Computed values

crystal & symmetry & system & measured & method & remark & result \\
\hline
Ru3Cu7 & Cm, No. 8 & - & - & r²SCAN & doubtful: it includes the strain energy of another functional's geometry & formation energy per atom 0.19 eV per atom \\
Zn3FeS4 & I-42m, No. 121 & - & - & HISS & - & largest atomic spin magnetic moment 3.501 μB \\
α-cristobalite germania & P41212, No. 92 & - & - & r²SCAN & - & electron band mass 0.45 m0 \\
BaIrRhO6 & P-31m, No. 162 & - & - & r²SCAN & - & formation energy per atom -1.38 eV per atom \\
delafossite ScCuO2 & R-3m & +1.5% biaxial strain in the (11-20) plane & unstrained ScCuO2 (3-layer polytype, R-3m): optical gap = 3.88 eV (powder, UV-vis absorption spectra) & PBEsol & - & calculated smallest direct gap 2.187 eV \\
PbSiCSn & Pmm2, No. 25 & - & - & r²SCAN & - & D(E) averaged from about 0.2 eV below to about 0.2 eV above E_F 0.266 states/eV per atom \\
Zr4Pt4SnGeSi2 & Pm & -1.2% uniaxial strain along [001] & - & r²SCAN & - & m_h* (harmonic average over directions) 0.427 m0; elastic strain energy 1.697 meV per atom; uniaxial stress (tension positive) -2.293 GPa \\
PtGeNiSi3 & Pm, No. 6 & at the lattice parameters of PtPdNiSi3 & - & r²SCAN & - & average nearest-neighbor distance 2.293 Å; d_avg (Ge site to first-shell neighbours) 2.658 Å \\
carbon diselenide (CSe2) & P42/mnm, No. 136 & - & - & HSE06+D3 & - & softest optical mode frequency at q = 0 (negative if unstable) 19.03 cm^-1 \\
YLuZn2P2O2 & P2/m, No. 10 & - & - & BEEF-vdW & doubtful: it includes the strain energy of another functional's geometry & formation energy per atom -1.87 eV per atom \\
Hf2TiS4Se2 & Cm, No. 8 & +1% equibiaxial strain in (001), other strain components zero & - & r2SCAN+D3(BJ) & - & elastic strain energy 2.096 meV per atom; direction-averaged in-plane stress σ_ip (positive for tension) 1.660 GPa \\
Pd4NiCuSn2 & Pmmm, No. 47 & under +1.5% shear between [010] and [001] & - & r²SCAN & - & calculated electronic band gap 0.00 eV \\
LiRuO3 & R3c, No. 161 & - & - & MACE-MPA-0 (machine-learned potential) & - & formation energy per atom -1.41 eV per atom \\
Mg3Lu4Ga & P4/mmm, No. 123 & - & - & r²SCAN & - & reflectivity R(λ = 589 nm) 59.42 %; n(589 nm) 2.229; k (589 nm) 3.398; n(193 nm) 1.360; k (193 nm) 1.879 \\
InAl4N2P3 & R3m, No. 160 & ε_biax = -1% in the (0001) plane & - & SevenNet-0+D3(BJ) (machine-learned potential) & - & elastic strain energy 1.750 meV per atom; direction-averaged in-plane stress σ_ip (positive for tension) -1.659 GPa \\
Fe2PtPd3Rh2 & Pmmm & - & - & PET-OMat-S (machine-learned potential) & - & softest optical mode frequency at q = 0 (negative if unstable) 88.99 cm^-1 \\